Crystal & Symmetry & Method & Volume [Å³/atom] & experiment \\
\hline
bromargyrite (silver monobromide) & - & MACE-MPA-0+D3(BJ) (machine-learned potential) & 23.7 & volume = 24.04 Å³/atom (diffraction) \\
C40 vanadium disilicide & P6₄22, No. 181 & r2SCAN & 12.5 & volume = 12.82 Å³/atom (diffraction) \\
rock-salt LiBr & Fm-3m & SevenNet-0+D3(BJ) (machine-learned potential) & 19.3 & volume = 20.81 Å³/atom (diffraction) \\
hcp metallic silver & - & PBE & 18.1 & volume = 17.81 Å³/atom (diffraction) \\